DFT results

Task: estimate the HSE06 hybrid DFT result for β-tungsten diphosphide (under biaxial strain of +1% in the (001) plane).
Answer: theoretical band gap 0.00 eV
When unstrained WP2 (Cmc21) is measured, the band gap is 0 eV (a metal, no gap).

Q: What does r2SCAN meta-GGA give for HfZrCr2Mo2 in Imm2?
A: The theoretical band gap is 0.00 eV.

Task: estimate the HISS result for CsCl-type iron monosilicide.
Answer: theoretical band gap 0.00 eV
Experiment gives FeSi (cubic B20, P213) a band gap of 0.07 eV (single crystal, 10 K, infrared reflectivity with Kramers-Kronig analysis).

Task: estimate the HSE03 result for AgBa<sub>2</sub>As in Fm-3m (in the Sr<sub>2</sub>AgAs lattice).
Answer: theoretical band gap 0.34 eV